Simulation summary

1. In5 Ti2 in P4/mbm, #127, (1 0 0) slab, 14.9 Å thick film: r²SCAN+rVV10 theoretical energy gap 0.0 eV [lab value: bulk In5 Ti2 (P4/mbm): band gap = 0 eV (metallic, no gap)]
2. ordered PdSe1.5S0.5 in P-3m1, #164: HSE06+D3(BJ) E_f -0.3 eV atom⁻¹
3. tetradymite-type Sb2SeTe2 in R-3m, #166, S_{Se} center, on 1 of 13 sublattice sites: MACE-MPA-0+D3(BJ) (machine-learned potential) ΔE_sub 0.0 eV
4. Ba1 Ge1 Ir1 O6 in P312, #149, (11-20) slab, 7.7 Å thick film: HSE06 hybrid DFT (remark: not the ground state) theoretical energy gap 1.4 eV
5. Hf1 S2 Sn1 Te2 in Imma, #74: DFT (PBEsol) a-axis length 7.734 angstrom, cell length b 7.755 angstrom, lattice parameter c 10.64 angstrom
6. Ag2 Al2 Sr1 in I4/mmm, #139, (1 0 0) slab, 8.7 Å thick film: rev-vdW-DF2 (remark: doubtful) electronic density of states near the Fermi level (within about 0.2 eV) 0.628 states/eV per atom
7. MgPt5Pd2 in C2/m, Ni substituting for Pd, 1 in 8: HSE12s (remark: doubtful: the run may have ended in a false, metastable or unconverged electronic or spin state) electronic density of states near the Fermi level (within about 0.4 eV) 0.653 states/eV per atom
8. Ti8Ta2C5 in P-1: DFT (PBEsol) a-axis length 3.057 angstrom, cell length b 5.921 angstrom, lattice parameter c 11.05 angstrom
9. Ge2 Ni4 Sc3 Si2 in Immm, #71: optB88-vdW electronic density of states near the Fermi level (within about 0.4 eV) 0.542 states/eV per atom
10. Ga3 Pd1 Sc4 in Pmm2, #25: HSEsol electronic density of states near the Fermi level (within about 0.4 eV) 0.518 states/eV per atom
11. Al3 Ir1 Ru2 Sc3 in P-62m, #189: r²SCAN+SOC E_f -0.7 eV atom⁻¹
12. CsRbNa2Se2 in P4mm, neutral Rb vacancy, 24-atom cell, from the pure elements: PET-OMat-S (machine-learned potential) E_form 1.9 eV
13. Ag1 Cl3 Mg1 in P21/m, #11: B1WC theoretical largest energy gap near the Fermi level 4.151 eV, theoretical E_gap (HOMO-LUMO) 4.151 eV
14. Fe1 Mn2 Ni1 in Cm, #8: r2SCAN meta-GGA electronic density of states near the Fermi level (within about 0.4 eV) 1.354 states/eV per atom
15. FeNiSnO4 in Imma, neutral Fe vacancy, 28-atom cell: r2SCAN meta-GGA electronic density of states near the Fermi level (within about 0.4 eV) 0.164 states/eV per atom, degree of spin polarisation around EF -99.85 %, net spin magnetisation per cell 6 μB, max. atomic spin moment ms 3.778 μB
16. GeAs2Te4 in R-3m, V substituting for Ge, 1 in 4: HSE06 hybrid DFT theoretical largest energy gap near the Fermi level 0.551 eV, theoretical E_gap (HOMO-LUMO) 0.551 eV, net spin magnetisation per cell 3 μB, max. atomic spin moment ms 2.732 μB
17. Au2 Nb2 V1 in I4/mmm, #139, (0 0 1) slab, 7.6 Å thick film: r2SCAN meta-GGA average nearest-neighbor distance 2.784 angstrom, distance between the top and bottom atomic planes of the slab 6.098 angstrom, smallest interatomic separation 2.752 angstrom
18. BaGaAlTe4, (100) film, about 8 Å thick (on the ordered crystal's own axes), with Se for the outermost Te: HSEsol theoretical minimum direct band gap 2.750 eV
19. FrRbMnF5 in Pmmm, Ge substituting for Mn, 1 in 4: HSE06 hybrid DFT (remark: doubtful) ΔE_sub 1.0 eV
20. F6 Ge1 Sr1 in Fm-3m, #225, (0 0 1) slab, 12.6 Å thick film: DFT (PBEsol) conduction band minimum below the vacuum level 3.0 eV
21. Cu2 O4 Sc1 Y1 in P-3m1, #164, Ag_{Cu} center, on 1 of 8 sublattice sites: HSE06 hybrid DFT (remark: doubtful: it includes the strain energy of another functional's geometry) ΔE_sub 0.8 eV
22. YGe2NbO8 in I-4m2, Fe substituting for Ge (site 1 of 2), 1 in 6: HSE06 hybrid DFT (remark: doubtful) theoretical largest energy gap near the Fermi level 2.647 eV, net spin magnetisation per cell 4 μB
23. La4 S1 Sb1 Se2 in Imma, #74, (1 1 0) slab, 15.2 Å thick film: PET-OMat-S (machine-learned potential) surface formation energy 0.4 J/m^2
24. Au1 Bi4 Pd2 in R-3m, #166, (10-11) slab, 3.9 Å thick film: r2SCAN meta-GGA work function Φ 4.2 eV